| crystal | space group | system | functional | remark | volume [Å³ per atom] | measured |
|---|---|---|---|---|---|---|
| C2H6O6 | P21/c | at 1.5 GPa | PET-MAD-S 1.6+D3(BJ) (machine-learned potential) | - | 7.6 | C2H6O6 (P21/c) at ambient pressure: volume = 8.83 Å³/atom (diffraction) |
| rhombohedral Sb$_{4}$Te$_{3}$ | R$\bar{3}$m, no. 166 | uniaxial [11$\bar{2}$0] strain of -4.5% | N12 | - | 31.4 | - |
| hexagonal BaAl$_{2}$Ga$_{2}$O$_{7}$ | P6$_{3}$/m, no. 176 | at a pressure of 3 GPa | HSE06 | - | 12.0 | - |
| α-cristobalite silica | P4$_{1}$2$_{1}$2, no. 92 | - | HSE06 | - | 15.1 | volume = 14.36 Å³/atom (301 K, diffraction) |
| monoclinic ScWMo$_{4}$ | C2/m, no. 12 | uniaxial [001] strain of -2% | PBEsol | - | 15.8 | - |
| cubic Nb$_{15}$Al | Pm$\bar{3}$m, no. 221 | - | GFN1-xTB (tight binding) | - | 18.3 | - |
| hexagonal La$_{2}$YScO$_{6}$ | P$\bar{6}$m2, no. 187 | - | r2SCAN | - | 19.7 | - |
| silicon | - | - | r2SCAN | - | 20.1 | volume = 20.02 Å³/atom (298 K, diffraction) |
| tetragonal SrAgTeI | P4/nmm, no. 129 | - | r2SCAN | - | 32.5 | - |
| orthorhombic CaVF$_{5}$ | Immm, no. 71 | - | PBEsol | not the ground state; doubtful: it relaxed to a cell whose proportions differ from the given one's by over 8% | 14.7 | - |
| orthorhombic Ga$_{3}$AlN$_{3}$P | Imm2, no. 44 | Cm atomic arrangement with 42% mixed pairs | PBEsol | - | 13.2 | - |
| orthorhombic Au$_{3}$Cu | Imm2, no. 44 | - | r2SCAN | - | 16.2 | Au3Cu (Pm-3m): volume = 17.07 Å³/atom (diffraction) |
| 87R-silicon carbide | - | (11$\bar{2}$0) plane strained biaxially by -2.4% | PET-OMat-S+D3(BJ) (machine-learned potential) | - | 9.9 | unstrained SiC (R3m): volume = 10.34 Å³/atom (diffraction) |
| Cd3HgTe4 | Fmm2 | - | PET-OMat-S (machine-learned potential) | - | 36.5 | - |
| rhombohedral niobium disulfide | R$\bar{3}$m, no. 166 | (0001) plane strained biaxially by +2.4% | GFN1-xTB (tight binding) | - | 16.7 | - |
| TaPd7 | Fm-3m | - | EAM (force field) | - | 15.2 | - |